Computed values

DFT-PBE predicts that CSi3 (P3m1) has a formation energy from the elements of 0.29 eV per atom.
DFT-PBEsol gives LiPt7 (Fm-3m) an electronic DOS in a window of about ±0.2 eV centered on the Fermi energy of 1.162 states/eV per atom, an arithmetic mean of the Voigt and Reuss shear moduli of 101.9 GPa, a Young's modulus E in the Hill approximation of 271.8 GPa, a second-order elastic constant C11 of 366.1 GPa, a second-order elastic constant C12 of 224.7 GPa and a second-order elastic constant C44 of 130.2 GPa.
DFT (LDA) gives Ba2YInSe5 (barium yttrium indium selenide) (Cmc2_1) a harmonic mean of the directional hole effective masses of 0.438 mₑ.
DFT-PBEsol gives InBP2 (R3m) a crystallographic density D_x of 4.359 g/cm^3, a mean distance to the closest neighbouring atom of 2.118 Å, a cell parameter a of 3.629 Å, a c-axis lattice parameter of 18.80 Å and a mean bond length between the In site and its 4 nearest neighbours of 2.451 Å.
hybrid DFT (HSE06) gives a nanosheet of GeSb2S4 (remark: doubtful: the step to a band edge, which was taken from another method's bands, may not hold here) an ionisation energy of 6.09 eV.
DFT (r2SCAN) gives Cu2ZnGeSe4 (I-4) an atomic volume of 21.8 Å³ per atom. In experiments on Cu2ZnGeSe4 (I-42m), the volume is 21.73 Å³/atom (diffraction).
DFT-PBEsol gives ordered Mg0.25Cd0.5Zn0.25O (Amm2) (under biaxial strain of -2.4% in the (001) plane) an atomic volume of 13.7 Å³ per atom.
DFT-PBEsol gives HfZrTi4N6 (hafnium zirconium titanium nitride) (C2) (under +1.12% shear between [001] and [010]) an electronic DOS in a window of about ±0.4 eV centered on the Fermi energy of 0.407 states/eV per atom, an E(ε) − E(0) of 0.663 meV/atom and a shearing stress (τ) of 1.950 GPa.
DFT-PBE predicts that Na2Te (sodium telluride) (Fm-3m) ([111] axis strained uniaxially by +0.8%) has a static ε_r of 8.1.
DFT (r2SCAN) predicts that LiH2OCl (Cmcm) (remark: without LO-TO splitting) has a highest Γ-point phonon frequency of 3521 1/cm.
DFT-PBE gives Na2BaMgP2O8 (P-3) (under biaxial strain of -1.5% in the (0001) plane) a theoretical E_g of 5.17 eV.
DFT-PBEsol predicts that lonsdaleite Si has a harmonic mean of the directional hole effective masses of 0.263 mₑ. In the lab, Si (Fd-3m) shows a hole mass of 0.55 m_e.